Simulation summary

CuGaTeSe (No. 9), V_Ga^{0}, Ga-rich; r2SCAN+rVV10 (remark: ends as Cu on Ga's site beside a vacancy of Cu); formation energy: 1.3 eV
A15 V3Sn; r2SCAN0; formation energy: -0.7 eV per atom; vs measured: formation enthalpy -66.9 kJ/mol (cubic, 298 K)
Sr3GeO5 (P4/ncc), interstitial Ge; r2SCAN with HSE06 band edges (remark: further charges may be stable); classical barrier to nonradiative capture (hole capture at charge 0): 0.27 eV
Ca2YMg3 (P4/mmm); r2SCAN; Curie Weiss temperature: 74 K
Sr2SnS4 (No. 40); r2SCAN+rVV10; rms displacement along one axis at 0 K (Sr): 0.050 Å; rms displacement along one axis at 0 K (Sn): 0.039 Å; rms displacement along one axis at 0 K (S): 0.056 Å
YAB (YAl3(BO3)4) (No. 155); vdW-DF-cx; isotropic shear modulus: 84.3 GPa; isotropic Young's modulus: 221 GPa; elastic constant C12: 202 GPa; vs measured: C12 211.4 GPa (295 K, ultrasonic pulse-echo)
corundum (Al2O3), Hf_Al; r2SCAN with HSE06 band edges; transition level above valence band (+1/0): 6.82 eV; transition level below conduction band (+1/0): 1.28 eV; transition level above valence band (0/-1): 7.61 eV; transition level below conduction band (0/-1): 0.49 eV; transition level above valence band (-1/-2): 8.06 eV; transition level below conduction band (-1/-2): 0.03 eV
HgGa2TeS3 (No. 1); r2SCAN+rVV10; field gradient Vzz (Hg): -11.5 ×10²¹ V/m²; field gradient's asymmetry (Hg): 0.57; quadrupole coupling size (Hg): 108 MHz; highest NQR line (Hg): 56.8 MHz
KV(SO4)2 (No. 12), at 300 K; r2SCAN+U; lattice thermal conductivity (a): 2.0 W/(m K); lattice thermal conductivity (b): 3.2 W/(m K); lattice thermal conductivity (c): 0.84 W/(m K)
Tl3Cr2UTe6 (No. 12); r2SCAN+rVV10; states at the Fermi level per eV per atom of its element (Te 5p): 0.12
FeAuAl2 (P4/mmm), 197Au Mössbauer spectrum; r2SCAN; quadrupole splitting (Au): 1.95 mm/s; field gradient Vzz (Au): 18.4 ×10²¹ V/m²; field gradient's asymmetry (Au): 0.00
CoPt4 (R-3m); r2SCAN with spin–orbit coupling; orbital moments (spins along a, Co): 0.044 μB
Li2CrTiS4 (No. 10); r2SCAN with spin–orbit coupling; magnetic anisotropy constant: 0.0086 MJ/m³; magnetic anisotropy energy: 0.0034 meV per magnetic atom
Ni4PtSn (No. 191); r2SCAN with spin–orbit coupling; orbital moments (spins along c, Ni): 0.030 μB; orbital moments (spins along c, Pt): 0.045 μB; orbital moments (spins along a, Ni): 0.028 μB; orbital moments (spins along a, Pt): 0.031 μB
Ba8IrAu2 (No. 12); r2SCAN+rVV10; states at Fermi level: 0.74 per eV per atom; unenhanced Sommerfeld coefficient: 19.2 mJ/(mol K²)
FeH2P2O7 (C2/c), at 300 K; r2SCAN+U; four phonon percent of heat carrying phonons scattering: 7; tunnelling percent of conductivity: 11
BaCaLa2Ir (No. 123); r2SCAN; field gradient Vzz (La): -9.30 ×10²¹ V/m²; field gradient's asymmetry (La): 0.43; quadrupole coupling size (La): 46.3 MHz; highest NQR line (La): 9.73 MHz
Li3CaCrN3 (No. 148); r2SCAN shifted to the HSE06 gap; direct absorption at 589 nm: 28 per μm
Y2IrAgAl4 (No. 38); r2SCAN; field gradient Vzz (Ir): 11.6 ×10²¹ V/m²; field gradient's asymmetry (Ir): 0.15; quadrupole coupling size (Ir): 229 MHz; highest NQR line (Ir): 115 MHz
TlFe2PdCl8 (No. 12); r2SCAN+U+rVV10 shifted to the HSE06 gap; refractive index at 589 nm: 1.58; direct absorption at 589 nm: 15 per μm
Ba3Pd8Au (No. 160); r2SCAN; field gradient Vzz (Au): -5.32 ×10²¹ V/m²; field gradient's asymmetry (Au): 0.00; quadrupole coupling size (Au): 70.3 MHz; highest NQR line (Au): 35.2 MHz
amorphous O66.67Ge33.33, C_i, mean over sites; HSE06 (remark: this method missed its lab check; a learned potential made the glass; only 1 of 6 sites gave a value); vertical level above valence band (charge -1 to -2): 6.59 eV; vertical level below conduction band (charge -1 to -2): -1.44 eV
SrCa2Ag (No. 123); r2SCAN; magnetic moment: 0.0 μB per atom
Y2Co2Zn3 (C2/m); r2SCAN with spin–orbit coupling; magnetic anisotropy constant: 0.068 MJ/m³; magnetic anisotropy energy: 0.026 meV per magnetic atom